Q: What does mTASK give for AlInSe3 (C2/m) (at 1.5 GPa)?
A: The theoretical smallest direct gap is 1.918 eV.

Q: What does RS-DDH give for Ac2YTl3Te6 (C2/m) (+2% biaxial strain in the (010) plane)?
A: The theoretical smallest direct gap is 2.204 eV.

Task: estimate the evGW@r2SCAN result for O9Sr3Ti2Zr (P-3m1) (+1.2% biaxial strain in the (0001) plane).
Answer: theoretical smallest direct gap 4.921 eV

Task: estimate the HSE06 result for BGaInP3 (P63mc) (-3% biaxial strain in the (0001) plane).
Answer: theoretical smallest direct gap 0.815 eV, energy relative to the unstrained cell 21.21 meV/atom and mean in-plane stress, positive in tension -6.264 GPa

Task: estimate the DD-RSH-CAM result for wurtzite CdSe (-1.5% biaxial strain in the (11-20) plane, other dimensions held).
Answer: theoretical smallest direct gap 1.824 eV
In the lab, unstrained CdSe (P63mc) shows a band gap of 1.74 eV (300 K).

Q: What does HSE06 give for BMg3N3 (P4/mmm)?
A: The theoretical smallest direct gap is 1.593 eV.

Task: estimate the LDA result for F6GaIn2Na (R-3m).
Answer: theoretical smallest direct gap 2.898 eV

Q: What does HSE06 give for HgS (R3m)?
A: The theoretical smallest direct gap is 0.430 eV.
As measured, HgS (α (cinnabar, hexagonal), P3121) has a band gap of 2.0 eV.

Q: What does r2SCANh give for CaCu2SiSe4 (I-42m)?
A: The theoretical smallest direct gap is 2.416 eV.

Q: What does HSE06 give for AsBiCaMg2 (P3m1)?
A: The theoretical smallest direct gap is 1.179 eV.

Q: What does HSE06 give for AgCu2PS4 (I-42m)?
A: The theoretical smallest direct gap is 2.631 eV.

Q: What does HISS give for O8PtSSe (Cm)?
A: The theoretical smallest direct gap is 4.663 eV.

Q: What does LDA give for LuO7Si2Y (C2)?
A: The theoretical smallest direct gap is 4.591 eV.

Q: What does r2SCAN give for InAl3P3As (Pmm2) (at 3 GPa)?
A: The theoretical smallest direct gap is 1.827 eV.

Task: estimate the HSE06 result for Cu2S3Si (Cmc21) (+1.5% biaxial strain in the (010) plane).
Answer: theoretical smallest direct gap 2.566 eV
When unstrained Cu2S3Si (Cc) is measured, the band gap is 2.56 eV (powder).

Task: estimate the r2SCAN result for Al2B2GaP5 (Cm) (+3% uniaxial strain along [010]).
Answer: theoretical smallest direct gap 1.058 eV

Task: estimate the DD-r2SCANH result for C40 CrSi2 (P6222).
Answer: theoretical smallest direct gap 1.040 eV
When CrSi2 (P6222) is measured, the smallest direct gap is 0.67 eV (optical absorption).

Q: What does HSE06 give for BiLi2Rb4Sb (Amm2)?
A: The theoretical smallest direct gap is 1.210 eV.

Q: What does mBJ give for CsCl-type BaTe?
A: The theoretical smallest direct gap is 1.818 eV.

Task: estimate the PBEsol result for CdHgTe7Zn5 (R3m).
Answer: theoretical smallest direct gap 0.451 eV

Task: estimate the mTASK result for BaAgBiS3 (P21/m).
Answer: theoretical smallest direct gap 2.081 eV

Q: What does HSE06 give for AgCuHgSnTe4 (I-4) (at 6 GPa)?
A: The theoretical smallest direct gap is 0.522 eV.

Q: What does HSE06 give for MgS2 (Pa-3) (+2% biaxial strain in the (001) plane)?
A: The theoretical smallest direct gap is 3.755 eV.

Q: What does HSE06 give for H2Rb2Te (C2/c)?
A: The theoretical smallest direct gap is 3.989 eV.